compound & space group & case & experiment & theory & remark & result \\
\hline
Mg2Zn3SSe4 & R3m & +0.8% biaxial strain in the (10-10) plane & - & HSE06 hybrid DFT & - & lattice constant c 50.41 Å; density 4.112 g/cm³; mean distance to the nearest neighbour 2.466 Å; shortest distance from Zn to its first shell of neighbours 2.358 Å; longest distance from Zn to its first shell of neighbours 2.491 Å; strain normal to the (10-10) plane -0.682 % \\
alpha-trigermanium tetranitride & - & +1.2% biaxial strain in the (11-20) plane & - & DFT (PBEsol) & doubtful: the cell isn't fully relaxed & energy relative to the unstrained cell 3.698 meV/atom; mean in-plane stress, positive in tension 3.941 GPa \\
Ba$_2$Zn$_4$AlGaGe$_2$ & Amm2, No. 38 & - & - & DFT (PBEsol) & - & density of states within about 0.2 eV of the Fermi level 0.366 states/eV per atom; shear modulus (Hill average) 39.17 GPa; Young's modulus (Hill average) 96.16 GPa; Poisson's ratio (Hill average) 0.228; longitudinal speed of sound in a polycrystal 4.259 km/s; transverse speed of sound in a polycrystal 2.530 km/s \\
Sc$_3$C$_2$ & P$\bar{3}$m1, No. 164 & - & - & optB88-vdW & - & lowest optical phonon at the zone centre (negative if imaginary) 140.8 cm⁻¹ \\
Cu$_2$SnSeTe$_2$ & Cmc2$_1$, No. 36 & - & - & r2SCAN meta-GGA & without LO-TO splitting & highest zone-center phonon frequency 192 cm⁻¹ \\
HfZr$_3$Pd$_2$ & P4mm, No. 99 & - & - & r²SCAN+SOC & - & formation energy -0.51 eV per atom \\
Zn$_2$Mg$_2$SeTe$_3$ & R3m, No. 160 & +2% uniaxial strain along [11-20], other dimensions held & - & PET-MAD-S 1.6 (machine-learned potential) & - & lowest optical phonon at the zone centre (negative if imaginary) 29.27 cm⁻¹ \\
Cs4AuHCl2 & P2/m & - & - & HSE06 hybrid DFT & - & lattice constant a 8.638 Å; lattice constant b 4.967 Å; lattice constant c 8.633 Å; density 3.802 g/cm³; mean distance to the nearest neighbour 3.485 Å; β of the conventional cell 109.3 ° \\
NbTa$_2$C$_3$ & C2/m, No. 12 & - & - & PBEsol+DMFT & - & largest lasting moment of a d shell in the paramagnet 0.069 μB; largest instantaneous moment of a d shell 1.656 μB; mass enhancement of the quasiparticles 1.026 \\
strontium dioxide & C2/c, No. 15 & at 7.5 GPa & SrO2 (I4/mmm) at ambient pressure: volume 13.76 Å³/atom (diffraction) & DFT (PBEsol) & - & volume 12.8 Å³ per atom \\
CoNiTe$_4$ & P2$_1$/c, No. 14 & - & - & OFR2 & doubtful: it includes the strain energy of another functional's geometry & formation energy -0.21 eV per atom \\
WAlO$_4$ & P2$_1$/c, No. 14 & - & WAlO4 (C2/m): volume 9.78 Å³/atom (diffraction) & r2SCAN meta-GGA & - & volume 10.1 Å³ per atom \\